Calculated properties

crystal; symmetry; case; method; remark; ionisation energy [eV]; measured
KNO₂(001) surface; P2₁/c; 16.8 Å thick film; HSE06 hybrid DFT; -; 6.16; -
F₄In₂Pb; I4/mmm; 2D sheet, 4-layer; HISS+SOC; -; 4.88; -
ClO₂SbSr(010) surface; P2₁/m; 4.2 Å thick film; HSEsol; -; 6.67; -
BiLa₃Se₂(101̄0) surface; P3̄m1; 7.6 Å thick film; SCAN+rVV10; -; 3.06; -
AlNaPo₂(101) surface; I4/mcm; 5.3 Å thick film; HSE06 hybrid DFT; -; 5.04; -
Cd₂HgSe₂Te(100) surface; Imm2; 11.0 Å thick film; mBEEF; -; 5.56; -
MgSn2As2; R-3m; (11-20) surface, 4.0 Å film; SG4; -; 4.32; -
Al₄As₄InSb(112̄0) surface; R3m; 8.3 Å thick film; HSE06 hybrid DFT; -; 5.55; -
Hf₃S₈Zr; -; substitutional Te impurity at the S site (TeS) (next to 2 Hf and 1 Zr) in a sheet, substituted fraction x = 1/24; mTASK; -; 6.56; -
CuF₄Pb(010) surface; C2/m; 8.6 Å thick film; DFT (PBEsol); -; 7.11; -
Ca₂CdO₃; -; (001)-oriented film, t_film ≈ 10 Å, surface ∥ parent {110}_cubic; DFT (PBEsol); -; 3.51; -
Pb₈S₄SeTe₃; -; 2D sheet; DFT (PBEsol); doubtful; 4.23; -
BiSb₂ScSe₆; -; 2D sheet; HSE06 hybrid DFT; doubtful; 5.74; -
F₄SrZn(001) surface; I4₁/a; 11.6 Å thick film; DFT-LDA; -; 8.33; -
S₂Th(311) surface; Fm3̄m; 11.9 Å thick film; HSE12s; -; 6.07; -
InMnI3; -; (110) film, about 8 Å thick (on the ordered crystal's own axes); HSE12; not the ground state; 6.51; -
NaCl-type SeSn(110) surface; -; 12.6 Å thick film; HSE03; -; 4.54; SeSn (orthorhombic (GeS-type, Pnma)): ionisation energy = 4.92 eV ((100) face, XPS secondary cut-off)
CdGa4Sb4S; R3m; (11-20) surface, 4.3 Å film; r2SCAN meta-GGA; -; 5.17; -
Ga3AlP3Sb; R3m; (11-20) surface, 9.9 Å film; mBEEF; -; 5.23; -
MoPt₂Se₈V; P2; 2D sheet, 2-layer; r2SCAN+rVV10; -; 5.18; -
InKSe(110) surface; Cmcm; 11.8 Å thick film; optB88-vdW; -; 4.08; -
NbO₅Ta(010) surface; P2₁/m; 7.7 Å thick film; r2SCAN meta-GGA; -; 6.79; -
AlGa₃N₆Sc₂(100) surface; C2/m; 13.6 Å thick film; mBEEF; -; 4.42; -
Cd₂Mn₃O₈(110) surface; C2/m; 10.0 Å thick film; r2SCAN meta-GGA; not the ground state; 5.86; -
tolovkite (IrSbS); P213; (001) surface, 6.0 Å film; DFT (PBEsol); -; 4.84; -
As₂Cs₂In₂O(010) surface; C2/m; 8.7 Å thick film; r2SCAN meta-GGA; -; 3.89; -
BiLaO₄; -; (001)-oriented film, slab thickness of about 10 Å, surface indexed in the ordered cell; vdW-DF-cx; -; 5.87; -
Cd₃S₂Se(010) surface; Fdd2; 6.3 Å thick film; r2SCAN meta-GGA; -; 6.06; -
BaBiCuTe₃(010) surface; P2₁/m; 8.8 Å thick film; r2SCAN meta-GGA; -; 4.54; -
HfSeTe; -; 2D sheet; HSE06 hybrid DFT; doubtful; 5.19; -
inverse perovskite Ba₃GeO(001) surface; Pnma; 3.7 Å thick film; DFT (PBEsol); -; 2.26; -
Sr2SeBr2; -; Te substituting for Br in a sheet, 1 in 14; DFT (PBEsol); -; 6.13; -